Computed values

Q: What does DFT-LDA give for rock-salt GeC in Fm$\bar{3}$m?
A: The elastic modulus C$_{44}$ is 143.8 GPa, the Poisson's ratio (Voigt–Reuss–Hill average) is 0.244, the aggregate compressional wave velocity V$_P$ is 7.212 km s⁻¹, the S-wave velocity of the polycrystalline material is 4.195 km s⁻¹ and the Θ$_D$ (elastic) is 642.9 K.

Q: What does SCAN give for cubic perovskite MgSnO$_3$?
A: The mean atomic volume is 13 A^3/atom.

Q: What does DFT-LDA give for monoclinic SiGe$_5$Sb$_8$ in Pm?
A: The E$_f$ is 0.3 eV/atom.

Task: estimate the LAK result for rhombohedral TiNbCSi in R3m.
Answer: density of states N(E) averaged over approximately E$_F$ ± 0.2 eV 0.564 states/eV per atom and mean Fermi velocity ⟨v$_F$⟩ 4.464 10⁵ m/s

Q: What does MACE-MPA-0 (machine-learned potential) give for trigonal Al$_3$SbAs$_2$ in P3m1 ((0001) biaxial strain, ε = -1.5%)?
A: The lowest zone-center optical phonon frequency (negative if imaginary) is 55.67 cm^-1.

Task: estimate the r2SCAN meta-GGA result for Mg2Zn3O5 in R-3m (at 6 GPa).
Answer: harmonic mean of the directional hole effective masses 1.232 m₀

Q: What does CHGNet 0.3.0 (machine-learned potential) give for orthorhombic MnCoB$_2$ in Pmn2$_1$ (+2.4% [001] uniaxial strain)?
A: The E$_{strained}$ − E$_{unstrained}$ is 2.244 meV/atom and the longitudinal stress in uniaxial tension (+) or compression (−) is 3.728 GPa.

Q: What does PET-OMat-S (machine-learned potential) give for rhombohedral CsBrF$_6$ in R$\bar{3}$ (-0.75% [0001] uniaxial strain)?
A: The mean atomic volume is 19 A^3/atom.
As measured, unstrained CsBrF6 (R-3) has a volume of 17.48 Å³/atom (diffraction).

Q: What does SevenNet-l3i5 (machine-learned potential) give for K5AgS3 in P-62m (remark: doubtful: the cell is unstable against strain in DFT)?
A: The elastic modulus C$_{11}$ is 31.99 GPa, the elastic modulus C$_{12}$ is 27.12 GPa, the elastic modulus C$_{13}$ is 0.59 GPa, the elastic modulus C$_{33}$ is 39.47 GPa and the elastic modulus C$_{44}$ is -0.25 GPa.

Q: What does MACE-MPA-0 (machine-learned potential) give for cubic ZrIr$_4$Zn in F$\bar{4}$3m (pressure: 1.5 GPa)?
A: The mean atomic volume is 16 A^3/atom.

Q: What does GGA-PBEsol give for rhombohedral Mg$_2$Sn$_3$O$_5$ in R3m?
A: The volumetric mass density is 5.250 g/cm³, the average nearest-neighbor distance ⟨d$_{NN}$⟩ is 2.094 angstrom, the unit-cell edge length a is 3.293 angstrom, the lattice parameter c is 48.98 angstrom and the average of the 4 shortest interatomic distances from the Sn site is 2.325 angstrom.

Q: What does GGA-PBEsol give for cubic VGa$_3$ in Pm$\bar{3}$n (pressure: 10 GPa) (remark: not the ground state; doubtful)?
A: The density of states N(E) averaged over approximately E$_F$ ± 0.2 eV is 0.830 states/eV per atom, the near-E$_F$ spin polarization is 59.37 % and the largest local magnetic moment (spin contribution) is 0.383 μB.

Q: What does r2SCAN+D3(BJ) give for double perovskite Rb$_2$AgSbCl$_6$ ((111) biaxial strain, ε = -1.2%)?
A: The harmonic mean of the directional hole effective masses is 0.378 m₀.

Task: estimate the PET-MAD-S 1.6 (machine-learned potential) result for rhombohedral CsAgF$_2$ in R$\bar{3}$m.
Answer: mean atomic volume 20 A^3/atom

Task: estimate the GGA-PBE result for Li2ScTaS4 in P2/m (-1.5% uniaxial strain along [010]).
Answer: unit-cell edge length a 6.154 angstrom, b 3.443 angstrom, lattice parameter c 6.327 angstrom, volumetric mass density 4.559 g/cm³, average nearest-neighbor distance ⟨d$_{NN}$⟩ 2.539 angstrom and min. Li–1NN distance 2.569 angstrom

Q: What does GGA-PBE give for rhombohedral Pb$_3$Sn$_2$S$_2$Se$_3$ in R3m?
A: The E$_f$ is -0.5 eV/atom.

Q: What does DFT-LDA give for Fe$_2$AlB$_2$ MAB phase?
A: The total magnetic moment per atom is 0.5 Bohr magnetons per atom.
Experimentally, it has a saturation moment per atom of 0.48 μB (2 K, saturation magnetisation).

Task: estimate the MACE-MPA-0 (machine-learned potential) result for hexagonal Hf$_5$ZrN$_6$ in P$\bar{6}$m2 ((11$\bar{2}$0) biaxial strain, ε = -3.6%).
Answer: E$_{strained}$ − E$_{unstrained}$ 57.85 meV/atom and average in-plane stress (tensile positive) -23.23 GPa

Task: estimate the GGA-PBEsol result for cubic Pb$_2$ZrTiO$_6$ in Fm$\bar{3}$m.
Answer: E$_f$ -2.4 eV/atom

Task: estimate the GGA-PBEsol result for trigonal InAl$_2$BSb$_4$ in P3m1.
Answer: density of states N(E) averaged over approximately E$_F$ ± 0.2 eV 0.098 states/eV per atom

Q: What does PBE+U give for rhombohedral Ca$_3$MnNiO$_6$ in R$\bar{3}$c?
A: The total magnetic moment per atom is 0.1 Bohr magnetons per atom.

Task: estimate the GGA-PBE result for L11 CuPt in R-3m (on the lattice of NiPt) (remark: doubtful).
Answer: density of states N(E) averaged over approximately E$_F$ ± 0.2 eV 0.420 states/eV per atom

Task: estimate the GGA-PBEsol result for R8 Ge in R-3.
Answer: volumetric mass density 5.861 g/cm³, average nearest-neighbor distance ⟨d$_{NN}$⟩ 2.485 angstrom, unit-cell edge length a 9.865 angstrom, lattice parameter c 5.859 angstrom and average of the 4 shortest interatomic distances from the Ge site 2.493 angstrom
When Ge (diamond, Fd-3m) is measured, the density is 5.36 g/cm³ (293 K).

Task: estimate the r2SCAN meta-GGA result for rhombohedral GaScO$_3$ in R$\bar{3}$c (same cell size and shape as InScO$_3$).
Answer: computed energy band gap 3.1 eV